Simulation summary

optPBE-vdW predicts that CrSe2 (chromium diselenide) (No. 63) has a calculated band gap E_g of 0.4 eV. Experiment gives CrSe2 (1H (trigonal prismatic) monolayer, P63/mmc) a band gap of 0.75 eV (monolayer, film, nanostructure, scanning tunneling spectroscopy).

HISS predicts that GaInCu2Se3S (No. 1) has a calculated band gap E_g of 1.8 eV.

HSEsol predicts that ZrPtPb (F-43m) has a calculated band gap E_g of 1.1 eV.

HSE predicts that Na3LiO2 (P-4m2) has a calculated band gap E_g of 4.0 eV.